Simulation summary

[HSE06] wurtzite ZnS (P63mc): theoretical largest spacing between adjacent energy levels near the Fermi level = 3.397 eV, theoretical energy gap between occupied and unoccupied states = 3.397 eV; vs measured: band gap 3.91 eV (2H, 2 K, gap at Gamma)
[PBEsol] Ga5SbP6 (P1): a-axis length = 3.859 Å, lattice constant b = 6.700 Å, lattice constant c = 10.14 Å, mass density = 4.349 g/cm3, mean nearest-neighbour (NN) spacing = 2.368 Å, average distance from Sb to its 4 nearest neighbors = 2.631 Å
[BLYP] (0001) GaRu3 surface (P63/mmc), 6.5 Å film: magnetic moment per atom = 0.11 Bohr magnetons per atom
[LDA] Ga2In2SbP3 (Cmm2): average distance from Ga to its 4 nearest neighbors = 2.436 Å
[PBE+D3(BJ)] BaAu2O4 (I41/a), neutral Ba vacancy, 28-atom cell: total spin moment ms of the cell = 2.001 μB, largest local magnetic moment (spin contribution) = 0.111 μB
[PBE] MgLaHg2 (Fm-3m), (110) surface, 7.9 Å film: mean nearest-neighbour (NN) spacing = 3.153 Å, z_max − z_min of the slab's atomic positions = 5.505 Å, separation of the closest pair of atoms = 3.088 Å
[LDA] (010) WNbB2 surface (Amm2), 6.4 Å film: mean nearest-neighbour (NN) spacing = 2.030 Å, z_max − z_min of the slab's atomic positions = 4.830 Å, separation of the closest pair of atoms = 1.743 Å
[LDA] D022 Al3Ti (I4/mmm): density of electronic states g(E) within roughly 0.2 eV on either side of the Fermi level = 0.425 states/eV per atom, mean Fermi speed = 4.638 10⁵ m/s
[PBE+D3(BJ)] 3R-MoS2 (R3m), ultrathin sheet, 1 layer: electron affinity χ = 4.14 eV; vs measured: MoS2 (P63/mmc): electron affinity 4 eV
[PBEsol] InGa2SbBi2 (P3m1), neutral bismuth on the indium site, 24-atom cell: density of electronic states g(E) within roughly 0.4 eV on either side of the Fermi level = 0.168 states/eV per atom
[r2SCAN] (010) ZrHfCo4Si4 surface (C2/m), 5.5 Å film: mean nearest-neighbour (NN) spacing = 2.314 Å, z_max − z_min of the slab's atomic positions = 4.011 Å, separation of the closest pair of atoms = 2.158 Å
[PBE] TaNbC2 (P-6m2), (11-20) surface, 7.4 Å film: mean nearest-neighbour (NN) spacing = 2.085 Å, z_max − z_min of the slab's atomic positions = 5.986 Å, separation of the closest pair of atoms = 2.028 Å
[SevenNet-0 (machine-learned potential)] AgLiF2 (P4/mmm): volume = 12.5 Å³ per atom
[r2SCAN] HfK2Cl6 (Fm-3m): volume = 27.6 Å³ per atom
[PBEsol] (100) NiCoMn2P2 surface (Pmn21), 3.4 Å film: surface energy σ = 2.24 J m⁻²
[LDA] MoW2S6, neutral missing tungsten atom (site 1 of 2) in a sheet, 27-atom cell: work function φ = 5.62 eV
[HSEsol] MgZn3O4 (R3m), (11-20) surface, 8.1 Å film: electron affinity χ = 3.62 eV
[HSE06@PBE] Mg2ZnO3 (C2/m), (100) surface, 12.8 Å film: ionization energy = 6.57 eV
[PBE] CrCo2Si (Fm-3m): a-axis length = 5.634 Å
[PBEsol] ordered Sn0.75Si0.25 (P3m1): a-axis length = 4.402 Å, lattice constant c = 7.293 Å, mass density = 5.214 g/cm3, mean nearest-neighbour (NN) spacing = 2.657 Å, d_min (non-H atoms only) = 2.603 Å
[r2SCAN] Ga2CuInO4 (P-6m2): theoretical energy gap between occupied and unoccupied states = 0.091 eV
[PBE0@PBE] wurtzite AlAs (P63mc), (11-20) surface, 4.0 Å film: theoretical band-gap energy = 3.43 eV; vs measured: bulk AlAs (F-43m): band gap 2.16 eV
[PET-OMat-S (machine-learned potential)] ordered Sn0.5Ge0.5Se (Pmc21), neutral missing selenium atom (next to 1 Ge and 2 Sn), 32-atom cell, from the pure elements (remark: doubtful: it includes the strain energy of another functional's geometry): ΔEf = 2.07 eV
[PBEsol] (10-10) Ag3Li surface (P63/mmc), 9.8 Å film: theoretical band-gap energy = 0.00 eV
[PBE] Ag3Sb (Pmmn), (100) surface, 9.8 Å film: theoretical band-gap energy = 0.00 eV; vs measured: bulk Ag3Sb (phase not stated): band gap 0 eV (metallic, no gap)
[PBE] (100) ZrCo2Si2 surface (I4/mmm), 5.6 Å film (remark: doubtful: it includes the strain energy of another functional's geometry): surface energy σ = 2.55 J m⁻²
[PBE+D3(BJ)] Ga2SeS (R3m), sheet, 1 layer (remark: doubtful): electron affinity χ = 3.79 eV
[PET-MAD-S 1.6 (machine-learned potential)] NbTa2N3 (P3): formation energy = -1.31 eV atom⁻¹
[r2SCAN] ordered Mo0.5W0.5N (P-6m2), substitutional tin on the molybdenum site (site 1 of 2), 11.1% Sn: density of electronic states g(E) within roughly 0.4 eV on either side of the Fermi level = 0.395 states/eV per atom
[PBE+D3(BJ)] AlGaInLuO6 (Cm) (remark: doubtful: it includes the strain energy of another functional's geometry): mixing enthalpy with respect to Cm In2GaAlO6 and Cm Lu2GaAlO6 = -1.940 meV per atom
[PBE+D3(BJ)] tetradymite-type Sb2SeTe2, neutral missing tellurium atom, 35-atom cell: mean outward displacement of first-shell atoms from the defect site = -0.166 Å, max. displacement of host atoms = 0.203 Å
[HSE06@PBE] CsRbO2 (Imm2), (100) surface, 6.3 Å film: theoretical direct band gap = 2.108 eV